HSE06@PBE gives GaS [P6$_{3}$mc] (fixed GaSe cell) a calculated smallest direct gap of 1.595 eV. Measurements on unstrained GaS (hexagonal layered, P63/mmc) find a smallest direct gap of 3.1 eV.
GGA-PBE predicts that Y$_{5}$Pd$_{2}$Bi [I4/mcm] (remark: doubtful: it includes the strain energy of another functional's geometry) has an energy of formation of -0.70 eV/atom.
GGA-PBEsol predicts that a sheet of Ge2PbC3 (remark: doubtful) has a work function of 4.20 eV.
rSCAN predicts that Ca$_{2}$ZrTiO$_{6}$ [P4/mmm] has a calculated band gap of 2.90 eV.
r2SCAN meta-GGA predicts that Mg2GeSiO6 [R3] has a volume of 9.2 Å³/atom.
GGA-PBEsol gives CdHgZnS$_{3}$ [P3m1] (biaxially strained by -1.2% in the (0001) plane) a volume of 22.8 Å³/atom.
GGA-PBEsol predicts that MgZnO2 [Cm] (remark: doubtful: it includes the strain energy of another functional's geometry) has an energy of formation of -2.13 eV/atom.
DFT-LDA gives Sb$_{2}$Se$_{2}$Te [R$\bar{3}$m] (biaxially strained by +1% in the (0001) plane) an energy relative to the unstrained cell of 1.530 meV/atom and a mean in-plane stress, positive in tension of 0.878 GPa.
GGA-PBE gives trigonal BaSi2 [P-3m1] a lattice constant a of 4.069 Å, a lattice constant c of 5.343 Å, a density of 4.194 g/cm³, a mean distance to the nearest neighbour of 2.734 Å, a shortest distance from Si to its first shell of neighbours of 2.447 Å and a longest distance from Si to its first shell of neighbours of 2.447 Å. Measurements on it find a = 4.047, c = 5.33 Å (experimental value quoted from Evers) and a density of 4.26 g/cm³ (high-pressure form, EuGe2 type).
HSE06@PBE predicts that PbCaSn2O6 [P4/mmm] has a calculated band gap of 3.39 eV.
GGA-PBE gives Ge3Si3N8 [Imm2] (-4.5% uniaxial strain along [100], other dimensions held) a calculated smallest direct gap of 2.461 eV.
GGA-PBEsol predicts that NaAgClBr [R3m] (+0.75% biaxial strain in the (0001) plane) has an energy relative to the unstrained cell of 0.272 meV/atom and a mean in-plane stress, positive in tension of 0.316 GPa.